## YPd2Si2 [I4/mmm]
PET-OMAD-S (machine-learned potential) results
remark: without LO-TO splitting
highest optical phonon frequency at Γ: 443 cm-1

## BeTiSi [P63/mmc]
DFT (LDA) results
remark: without LO-TO splitting
highest optical phonon frequency at Γ: 717 cm-1

## rock-salt AgBr [Fm-3m], at 8 GPa
DFT-PBEsol results
remark: without LO-TO splitting
highest optical phonon frequency at Γ: 128 cm-1
expt.: AgBr (Fm-3m) at ambient pressure: highest zone-centre phonon 85 cm⁻¹ (25 K, far-infrared reflection)

## hexagonal-diamond Ge
DFT-PBEsol results
remark: without LO-TO splitting
highest optical phonon frequency at Γ: 286 cm-1
expt.: highest zone-centre phonon 299 cm⁻¹ (4-layer polytype, powder, Raman)

## TiN, -1.2% uniaxial strain along [110]
GFN1-xTB (tight binding) results
remark: without LO-TO splitting
highest optical phonon frequency at Γ: 297 cm-1

## Cr3Si-type Ti3Hg
PET-OMAD-S (machine-learned potential) results
remark: without LO-TO splitting
highest optical phonon frequency at Γ: 294 cm-1

## rock-salt ScS [Fm-3m, cubic], at 4 GPa
DFT (r2SCAN) results
remark: without LO-TO splitting
highest optical phonon frequency at Γ: 339 cm-1

## AlAs, +1.5% uniaxial strain along [001]
DFT-PBEsol results
remark: without LO-TO splitting
highest optical phonon frequency at Γ: 353 cm-1
expt.: unstrained AlAs (zinc blende, F-43m): highest zone-centre phonon 363 cm⁻¹ (Raman)

## BaSn2Sb2 [P-3m1, trigonal]
DFT-PBEsol results
remark: without LO-TO splitting
highest optical phonon frequency at Γ: 134 cm-1

## InGa2AlAs4 [I-42m, tetragonal]
PET-OMAD-S (machine-learned potential) results
remark: without LO-TO splitting
highest optical phonon frequency at Γ: 353 cm-1

## B2 MgLa, +2% uniaxial strain along [001], other dimensions held
DFT-PBEsol results
remark: without LO-TO splitting
highest optical phonon frequency at Γ: 199 cm-1

## InGa2PBi2 [I-4m2, tetragonal]
PET-OMat-S (machine-learned potential) results
remark: without LO-TO splitting
highest optical phonon frequency at Γ: 263 cm-1